| Crystal | Space group | Case | experiment | Method | Remark | Result |
|---|---|---|---|---|---|---|
| rhombohedral Li2Ca3O4 | R-3m | - | - | HSE06 hybrid DFT | - | V/N 11.9 A^3/atom |
| tetragonal Zr2OsPtSb2 | I-42d | - | - | r2SCAN meta-GGA | - | total magnetic moment per atom 0.00 μ_B/atom |
| rhombohedral Sc3InS6 | R3 | - | - | r2SCAN meta-GGA | - | mass density 3.42 g/cm3; energy relative to competing phases 45 meV/atom; cohesive energy of the solid 5.02 eV per atom |
| tetragonal MgAgSb | I-4c2 | (100) surface | - | r2SCAN+rVV10 | may be polar | surface energy per unit area 0.79 J/m2 |
| orthorhombic CeB | Cmcm | - | - | r2SCAN+rVV10 | - | maximum local magnetic moment 0.84 μB; saturation magnetisation μ_0M_s 0.00 T; abs((N_↑ − N_↓)/(N_↑ + N_↓)) at E_F 0.00 %; energy of the lowest non-ferromagnetic order relative to the ferromagnetic state -13.7 meV per magnetic atom |
| trigonal Cu2AuTaTe4 | P-3m1 | - | - | r2SCAN+rVV10 | - | V/N 23.6 A^3/atom |
| Mn4Sb2S7 | P-1 | - | - | r2SCAN+rVV10 | - | total magnetic moment per atom 0.00 μ_B/atom |
| YMg3Sb5Se6S6 | Cm | - | - | r2SCANh | - | V/N 26.7 A^3/atom |
| trigonal Sc3Au3SnGe2 | P3m1 | (01-12) surface | - | r2SCAN meta-GGA | may be polar | surface energy per unit area 1.51 J/m2 |
| La2Zn5Si3 | P4mm | - | - | DFT (PBEsol) | - | V/N 18.1 A^3/atom |
| HfTiN2 | R-3m | - | - | r2SCAN meta-GGA | - | mass density 9.96 g/cm3; energy relative to competing phases 40 meV/atom; cohesive energy of the solid 7.07 eV per atom; density of states at the Fermi level 0.39 per eV per atom |
| trigonal ZnHfN2 | P3m1 | (10-11) surface | - | r2SCAN meta-GGA | - | surface energy per unit area 1.49 J/m2 |
| orthorhombic CoSbS | Pbca | - | band gap 0.69 eV (polycrystal, Arrhenius slope of the intrinsic resistivity above 700 K) | HSE06 hybrid DFT | - | theoretical band gap 1.31 eV |
| CrGeMoO6 | P42nm | - | - | r2SCAN+U | - | total magnetic moment per atom 0.00 μ_B/atom |
| monoclinic AgBiS2 | C2/c | - | - | r2SCAN meta-GGA | - | total magnetic moment per atom 0.00 μ_B/atom |
| orthorhombic AgMg2AlTe4 | Pmn2_1 | - | - | HSE06+D3 | - | total magnetic moment per atom 0.00 μ_B/atom |
| orthorhombic LiUCo2B8 | Pmc2_1 | - | - | r2SCAN meta-GGA | - | maximum local magnetic moment 1.34 μB; saturation magnetisation μ_0M_s 0.29 T; abs((N_↑ − N_↓)/(N_↑ + N_↓)) at E_F 9 %; energy of the lowest non-ferromagnetic order relative to the ferromagnetic state 13 meV per magnetic atom |
| monoclinic PdSeS | Cc | - | - | r2SCAN+rVV10 | - | V/N 19.1 A^3/atom |
| orthorhombic BaNb2O6 | Pbam | - | - | r2SCAN+rVV10 | - | total magnetic moment per atom 0.00 μ_B/atom |
| tetragonal ScPtH | P4/mmm | - | - | DFT (PBEsol) | - | modulus of rigidity (G) 44 GPa; Young's modulus 118 GPa |
| rhombohedral ordered HfTe0.75Se1.25 | R3m | - | - | derived from Boltzmann transport at a constant relaxation time (r2SCAN's bands fitted to HSE06's, with spin-orbit coupling), and from Boltzmann transport with scattering in proportion to the density of states (r2SCAN's bands fitted to HSE06's, with spin-orbit coupling) | - | intrinsic (undoped) Seebeck coefficient S at 300 K (consensus of both models) 2 μV/K |
| Ni2FeS3 | P-62m | - | - | r2SCAN meta-GGA | - | modulus of rigidity (G) 40 GPa; Young's modulus 107 GPa |
| ThMo6S8 | R-3 | gap: G0W0, wavelength: 589, thickness: 100 | - | G0W0 from r2SCAN | - | theoretical G0W0 band gap used for the scissor correction of the spectrum 1.12 eV |
| Ni5ZnAl3Ge | R3m | - | - | r2SCAN meta-GGA | - | theoretical band gap 0.00 eV |
| Nb2Co2InBi | I-42d | - | - | HSE06 hybrid DFT | - | theoretical band gap 1.07 eV |
| orthorhombic LuS2 | Pnma | - | - | vdW-DF3-opt2 | - | enthalpy of formation -1.75 eV per atom |
| tetragonal LiAg2Sb | I4/mmm | - | - | DFT (PBEsol) | - | modulus of rigidity (G) 21 GPa; Young's modulus 56 GPa |
| rhombohedral Pt4Cu3Sn | R-3m | - | - | a learned potential, quasi-harmonic to first order, on a structure that the potential relaxed and DFT didn't | - | average linear thermal expansion coefficient at 300 K (machine-learning potential) 11.0 ppm/°C; average linear CTE (300–1000 K, MLIP) 11.2 ppm/°C; MLIP-predicted mode-averaged Gruneisen parameter at T = 300 K 2.43; (∂P/∂T)_V at 300 K from a machine-learned interatomic potential 6.71 MPa/K; lattice thermal expansion coefficient (1/a)(da/dT) at 300 K with an ML potential 10.1 ppm/°C; linear thermal expansion coefficient along the b axis at 300 K from a machine-learned potential 10.1 ppm/°C |
| Tl2Mg2O5 | P63/mmc | - | - | r2SCAN meta-GGA | - | mass density 7.09 g/cm3; energy relative to competing phases 167 meV/atom; cohesive energy of the solid 4.00 eV per atom |
| FeCo3Ga4 | P4/mmm | - | - | r2SCAN meta-GGA | - | B_0 159 GPa |
| cubic Ta6InSb | Pm-3 | (321) surface | - | DFT (PBEsol) | - | surface energy per unit area 2.35 J/m2 |
| cubic Ca2NiCuH6 | Fm-3m | - | - | r2SCAN meta-GGA | - | V/N 8.9 A^3/atom |